According to HSE, Mn-site Al in orthorhombic lithium manganese phosphate [Cmcm] (1 in 4) (remark: not the ground state; doubtful: it includes the strain energy of another functional's geometry) has a ΔE_sub of 1.64 eV.
At the DFT-LDA level, Al-site Pb in tetragonal BeAl₂SiN₄ [I4̄2m] (1 in 16) (remark: doubtful: it includes the strain energy of another functional's geometry) shows a ΔE_sub of 7.63 eV.
According to r2SCAN+rVV10, In substituting for Al (site 3 of 4) in TiNi2Al5 [P2/m] (1 in 20) has a density of electronic states g(E) within roughly 0.4 eV on either side of the Fermi level of 0.560 states/eV per atom.
At the r²SCAN level, the orthorhombic Au₆Cu₅ (001) surface [Immm] (5.9 Å film) shows a surface energy per unit area of 1.19 J m⁻².
According to PBE0, HgZn4Se2S2Te [Pm] has a computed band gap of 0.77 eV.
According to GGA-PBEsol, Zn-site Li in orthorhombic ZrZnInAl [Pmmm] (1 in 8) has a density of electronic states g(E) within roughly 0.4 eV on either side of the Fermi level of 0.289 states/eV per atom.
At the DFT-LDA level, tetragonal ordered CdS₀.₅Se₀.₅ [I4₁/amd] shows a computed band gap of 0.00 eV.
According to HSE, monoclinic ordered Mg₀.₅Zn₀.₅Se [Cm] (under +0.8% of biaxial strain in the (10-10) plane ({211} on the underlying cubic axes)) has a computed largest energy gap near the Fermi level of 2.696 eV and a computed occupied-unoccupied gap of 2.696 eV.
At the r²SCAN level, the (110) surface of CsK4H5 [C2/m] (11.5 Å film) shows an ionization potential (IP) of 3.46 eV.
According to GGA-PBEsol, TaVMn2Co4 [P4/mmm] has a volume per atom of 12.0 A^3/atom.
According to HSE, the monoclinic Cu₂ZnSiO₄ (010) surface [C2/m] (7.0 Å film) has a ⟨dNN⟩ of 1.798 Å, a separation of the film's two opposite outermost atomic planes of 6.293 Å and a min. internuclear distance of 1.596 Å.
At the r²SCAN level, a (111) thin film of Mn₃Rh (about 8 Å thick, with Fe for the outermost Mn) shows a spin polarization near the Fermi level of -19.69 % and a largest atomic spin magnetic moment of 3.082 μB.
According to HSE, cubic Ti₅Cu₃ [Im3̄m] has a bulk modulus of 127 GPa.
According to GGA-PBEsol, the tetragonal U₂Ir₂In (100) surface [P4/mbm] (11.4 Å film) has a surface energy per unit area of 1.96 J m⁻².
At the GW (G₀W₀@HSE06) level, scheelite-type BaWO4 [I41/a] shows a computed band gap of 7.41 eV.
At the r²SCAN level, the monoclinic Al₃B₂P₄As (010) surface [Cm] (7.1 Å film) (remark: doubtful: the cell isn't fully relaxed) shows a surface energy per unit area of 0.91 J m⁻².
According to AM05, Si-site Li in Heusler Co₂FeSi (1 in 8) (remark: doubtful: it includes the strain energy of another functional's geometry) has a ΔE_sub of 1.36 eV.
At the vdW-DF-cx level, Zn-site In in trigonal Sc₃Co₂Zn₃ [P31m] (1 in 9) shows a density of electronic states g(E) within roughly 0.4 eV on either side of the Fermi level of 0.798 states/eV per atom.
According to rev-vdW-DF2, neutral F at an interstitial site in monoclinic In₇As₅Sb₂ [Cm] (42-atom cell, from the pure elements) (remark: doubtful: it includes the strain energy of another functional's geometry) has an E_f of -2.50 eV.
At the BEEF-vdW level, Mg-site Mo in alpha-magnesium sesquicarbide (1 in 16) shows a computed largest energy gap near the Fermi level of 0.341 eV and a computed occupied-unoccupied gap of 0.341 eV.
According to PET-MAD-S 1.6 (machine-learned potential), orthorhombic Nb₆Ag₃Hg [Amm2] has a ΔHf of 0.10 eV per atom.
At the HSE level, TaO2 [P21/c] shows a computed smallest direct gap of 1.471 eV. When TaO2 (P42/mnm) is measured, the band gap is 0.3 eV (film, spectroscopic ellipsometry).
According to r²SCAN, Ga-site Fe (site 2 of 7) in trigonal ordered Ga₀.₈₇₅Al₀.₁₂₅As [P3m1] (1 in 21) has a cell length a of 3.995 Å, a unit-cell parameter c of 26.34 Å, a doped-site bond distance d_avg, averaged over the 4 nearest neighbours of 2.430 Å and a volume change per atom of -0.077 %.
At the PBEsol+U level, O-site N in fluorite uranium dioxide (1 in 16) (remark: doubtful) shows a spin polarization near the Fermi level of 100 %.
According to GGA-PBEsol, trigonal Na₂LiCoH₆ [P3̄m1] has an elastic constant C33 of 70.38 GPa, an elastic constant C44 of 7.34 GPa, a Hill-averaged Poisson ratio of 0.203, a polycrystalline P-wave velocity of 4.774 km/s, a shear sound speed (polycrystalline) of 2.914 km/s and an elastic Debye temperature θD of 439.5 K.
At the r2SCAN+D4+SOC level, the monoclinic Ag₄CuAl₃ (110) surface [P2/m] (12.3 Å film) shows a density of electronic states g(E) within roughly 0.2 eV on either side of the Fermi level of 0.286 states/eV per atom.
At the GGA-PBEsol level, the (001) surface of CdTe [Pbca] (8.0 Å film) shows an ionization potential (IP) of 5.49 eV. Experiment gives CdTe (F-43m) an ionisation energy of 5.8 eV.
According to HSE, orthorhombic ordered In₀.₂Ga₀.₄Al₀.₄N [Imm2] has a cell length a of 3.203 Å, a b-axis lattice constant of 16.07 Å and a unit-cell parameter c of 4.536 Å.
According to PET-OMat-S (machine-learned potential), monoclinic ordered In₀.₂Al₀.₈As₀.₆Sb₀.₄ [C2] (remark: without LO-TO splitting) has an ω_max(Γ) of 331 cm-1.
According to GGA-PBEsol, triclinic Sn₂Si₃GeSe₁₂ [P1] has a volume per atom of 27.0 A^3/atom.
At the MACE-MPA-0+D3(BJ) (machine-learned potential) level, a neutral Bi-on-Te antisite (site 4 of 4) in BiTe2 [C2/m] (36-atom cell, Te-rich) shows an E_f of 0.75 eV.
At the r2SCAN+SOC level, the triclinic PdGaF₆ (010) surface [P1̄] (3.7 Å film) (remark: doubtful: it includes the strain energy of another functional's geometry) shows a surface energy per unit area of 0.53 J m⁻².